Simulation summary

We ran PBE+U on Pt3V4O13 (R3m, #160) and found that its net magnetization is 0.00 μB/atom. We ran revPBE on Sr2HfRuO6 (I4/m, #87) (uniaxial strain ∥ [110]: -2.4%) and found that its net magnetization is 0.20 μB/atom. As measured, unstrained Ni3Fe (Pm-3m) has a saturation moment per atom of 1.183 μB (magnetic induction). We ran GGA-PBEsol on Ni3Fe (R-3m, #166) (under uniaxial strain of -3.6% in the [0001] direction, other dimensions fixed) and found that its net magnetization is 1.07 μB/atom. When Na3V2SbO6 (C2/m) is calculated with r2SCAN meta-GGA, the net magnetization is 0.00 μB/atom.